First-principles data

Task: estimate the rev-vdW-DF2 result for orthorhombic La3Sb2S (No. 70).
Answer: net magnetization 0.00 Bohr magnetons per atom

Q: What does DFT (LDA) give for rhombohedral Zr3O (No. 155)?
A: The net magnetization is 0.00 Bohr magnetons per atom.

Task: estimate the hybrid DFT (HSE06) result for monoclinic Na4Sr2SiAs4 (No. 9).
Answer: net magnetization 0.00 Bohr magnetons per atom

Q: What does DFT (r2SCAN) give for monoclinic ordered TaTe0.5S1.5 (No. 11)?
A: The net magnetization is 0.00 Bohr magnetons per atom.

Q: What does r²SCAN+rVV10 give for tetragonal HfTaSi (No. 139)?
A: The net magnetization is 0.00 Bohr magnetons per atom.

Task: estimate the DFT (r2SCAN) result for rhombohedral Ba9Y2Si6O24 (No. 148).
Answer: net magnetization 0.00 Bohr magnetons per atom

Q: What does r²SCANh give for trigonal CaTiTeO6 (No. 149)?
A: The net magnetization is 0.00 Bohr magnetons per atom.

Task: estimate the DFT (r2SCAN) result for double perovskite bismuth nickel manganese oxide (No. 14).
Answer: net magnetization 0.50 Bohr magnetons per atom
In the lab, Bi2NiMnO6 (monoclinic rock-salt ordered double perovskite, C2) shows a saturation moment per atom of 0.41 μB (ceramic, 5 K, SQUID magnetometry).

Q: What does r²SCAN+rVV10 give for orthorhombic La2MgIn3 (No. 69)?
A: The net magnetization is 0.00 Bohr magnetons per atom.

Task: estimate the DFT (r2SCAN) result for rhombohedral V4W3Al (No. 160).
Answer: net magnetization 0.01 Bohr magnetons per atom

Task: estimate the DFT (r2SCAN) result for Ba24Ge7TaO40 (I-4m2) (remark: the magnetic order is undecided).
Answer: net magnetization 0.01 Bohr magnetons per atom

Q: What does DFT (r2SCAN) give for monoclinic Ce2AlGe6 (No. 12)?
A: The net magnetization is 0.00 Bohr magnetons per atom.

Task: estimate the DFT (r2SCAN) result for LiU3O8 (Amm2).
Answer: net magnetization 0.00 Bohr magnetons per atom

Q: What does DFT (r2SCAN) give for hexagonal Mg5Rh2 (No. 194)?
A: The net magnetization is 0.00 Bohr magnetons per atom.

Q: What does hybrid DFT (HSE06) give for cubic Be4TeO7 (No. 216)?
A: The net magnetization is 0.00 Bohr magnetons per atom.

Q: What does DFT (r2SCAN) give for tetragonal lanthanum copper oxysulfide (No. 129)?
A: The net magnetization is 0.00 Bohr magnetons per atom.

Task: estimate the r²SCAN+rVV10 result for orthorhombic LaSi2P6 (No. 36).
Answer: net magnetization 0.00 Bohr magnetons per atom

Task: estimate the DFT (r2SCAN) result for RbMn4S8 (R-3m) (remark: the magnetic order is undecided).
Answer: net magnetization 0.40 Bohr magnetons per atom

Q: What does DFT (r2SCAN) give for PbNd2Si2S8 (Cc) (remark: 4f moments left out)?
A: The net magnetization is 0.00 Bohr magnetons per atom.

Q: What does DFT (r2SCAN) give for cubic mercury polonide (No. 225)?
A: The net magnetization is 0.00 Bohr magnetons per atom.

Task: estimate the DFT (r2SCAN) result for rhombohedral ordered Cd0.5Zn0.5CO3 (No. 148).
Answer: net magnetization 0.00 Bohr magnetons per atom

Q: What does hybrid DFT (HSE06) give for monoclinic Cu2ZnSiSe2S2 (No. 5)?
A: The net magnetization is 0.00 Bohr magnetons per atom.

Task: estimate the DFT (r2SCAN) result for tetragonal TaNb4Ga3 (No. 140).
Answer: net magnetization 0.00 Bohr magnetons per atom

Task: estimate the DFT (r2SCAN) result for orthorhombic PbZrO4 (No. 18).
Answer: net magnetization 0.00 Bohr magnetons per atom